At the HSE06@PBE level, InGa2N3 (Cm) shows a calculated Eg of 1.7 eV.

According to PBEsol, orthorhombic CaSi₆N₈ (Imm2, no. 44) has a calculated Eg of 3.1 eV.

At the WC level, MgSiAs2 (R-3m) (+2% biaxial strain in the (0001) plane) shows a calculated Eg of 0.0 eV. In experiments on unstrained MgSiAs2 (I-42d), the optical gap is 1.83 eV (at an unstated temperature).

According to PBE0+D3(BJ)-ATM, tetragonal KMgScN₂ (P4̄m2, no. 115) (uniaxially strained by +2.4% along [001], zero transverse strain) has a calculated Eg of 3.1 eV.